Simulation summary

1. Au1 Co4 In3 [No. 187], pressurized to 7.5 GPa: r²SCAN density of states within about 0.2 eV of the Fermi level 0.859 states/eV per atom, spin polarisation near the Fermi level -66.41 %, largest spin moment on one atom 2.096 μB
2. Co1 Ni1 W2 [No. 47], cell parameters taken from W₂PtNi: PBEsol density of states within about 0.2 eV of the Fermi level 0.843 states/eV per atom, mean Fermi velocity 3.492 10⁵ m/s
3. VPBr, sheet, +2% biaxial strain in its plane: PBE density of states within about 0.2 eV of the Fermi level 0.884 states/eV per atom, largest spin moment on one atom 0.144 μB
4. FeCrO₄ (ferrous chromate), nanosheet, uniaxial strain εyy = +1.5%, y in-plane and ⊥ shortest lattice vector: PBE density of states within about 0.2 eV of the Fermi level 1.028 states/eV per atom, spin polarisation near the Fermi level -20.00 %, largest spin moment on one atom 2.100 μB, energy relative to the unstrained cell 1.355 meV/atom, uniaxial stress, positive in tension 1.203 N/m
5. Al2 In1 [No. 139]: PBEsol density of states within about 0.2 eV of the Fermi level 0.448 states/eV per atom
6. C1 N4 Ta4 V1 [No. 8]: PBEsol density of states within about 0.2 eV of the Fermi level 0.394 states/eV per atom
7. HfWN2 [P3m1]: r²SCAN density of states within about 0.2 eV of the Fermi level 0.233 states/eV per atom, mean Fermi velocity 2.287 10⁵ m/s
8. Fe2Mn [I4/mmm], -4.5% uniaxial strain along [110], other dimensions held: PBEsol (remark: doubtful) density of states within about 0.2 eV of the Fermi level 1.252 states/eV per atom, mean Fermi velocity 3.231 10⁵ m/s, spin polarisation near the Fermi level -12.23 %, largest spin moment on one atom 1.240 μB, energy relative to the unstrained cell 24.99 meV/atom, uniaxial stress, positive in tension -17.29 GPa
9. WGeSi [I4mm], +1.5% biaxial strain in the (001) plane, other dimensions held: PBE density of states within about 0.2 eV of the Fermi level 0.174 states/eV per atom, mean Fermi velocity 4.556 10⁵ m/s, energy relative to the unstrained cell 9.421 meV/atom, mean in-plane stress, positive in tension 6.638 GPa
10. O3 Ti1 Y1 [No. 167], cell parameters taken from YAlO₃: PBE density of states within about 0.2 eV of the Fermi level 0.434 states/eV per atom, largest spin moment on one atom 0.466 μB [experiment: unstrained O3 Ti1 Y1 (Pnma): ordered moment 0.77 μB (powder, for Ti, low temperature, neutron diffraction)]
11. Sb [Pm-3m]: WC+SOC density of states within about 0.2 eV of the Fermi level 0.482 states/eV per atom, mean Fermi velocity 15.48 10⁵ m/s
12. hcp cobalt metal [No. 194]: revTPSS density of states within about 0.2 eV of the Fermi level 0.824 states/eV per atom, mean Fermi velocity 3.835 10⁵ m/s, spin polarisation near the Fermi level -65.14 %, largest spin moment on one atom 1.599 μB [experiment: ordered moment 1.71 μB (powder, for Co)]
13. Mo3 N4 W1 [No. 187]: PBE density of states within about 0.2 eV of the Fermi level 0.359 states/eV per atom
14. HfC [Fm-3m], on the lattice of NbC: LDA density of states within about 0.2 eV of the Fermi level 0.134 states/eV per atom
15. TiN [P63/mmc]: LDA density of states within about 0.2 eV of the Fermi level 0.348 states/eV per atom
16. Ir1 Ni3 Si4 [No. 6], biaxially strained by -0.75% in the (010) plane: PBEsol density of states within about 0.2 eV of the Fermi level 0.273 states/eV per atom, energy relative to the unstrained cell 0.588 meV/atom, mean in-plane stress, positive in tension -1.244 GPa
17. Mo1 Nb1 Se4, nanosheet, biaxial in-plane strain ε = -1.6%: r²SCAN density of states within about 0.2 eV of the Fermi level 0.637 states/eV per atom
18. Ag2 Al3 [No. 164], -4.5% [0001] uniaxial strain: r2SCAN+D4 density of states within about 0.2 eV of the Fermi level 0.281 states/eV per atom
19. Li1 Mn2 O4 Sc1 [No. 123]: PBE (remark: not the ground state) density of states within about 0.2 eV of the Fermi level 0.283 states/eV per atom, spin polarisation near the Fermi level -60.68 %, largest spin moment on one atom 3.018 μB
20. MnFePdNi [P4mm]: PBE density of states within about 0.2 eV of the Fermi level 0.668 states/eV per atom, mean Fermi velocity 3.684 10⁵ m/s, spin polarisation near the Fermi level -52.14 %, largest spin moment on one atom 3.475 μB
21. Cu7 Ni1 [No. 12], +2.4% biaxial strain in (001), no Poisson relaxation: LDA density of states within about 0.2 eV of the Fermi level 0.366 states/eV per atom, energy relative to the unstrained cell 17.20 meV/atom, mean in-plane stress, positive in tension 9.976 GPa
22. Al3 Pt1 Ru4 Ti2 [No. 160], -3% [0001] uniaxial strain: PBEsol density of states within about 0.2 eV of the Fermi level 0.328 states/eV per atom
23. Ag1 Al1 Cu1 Pt1 [No. 47]: PBEsol density of states within about 0.2 eV of the Fermi level 0.373 states/eV per atom, mean Fermi velocity 7.050 10⁵ m/s
24. Mo1 Ni1 [No. 166]: LDA density of states within about 0.2 eV of the Fermi level 1.173 states/eV per atom, mean Fermi velocity 4.304 10⁵ m/s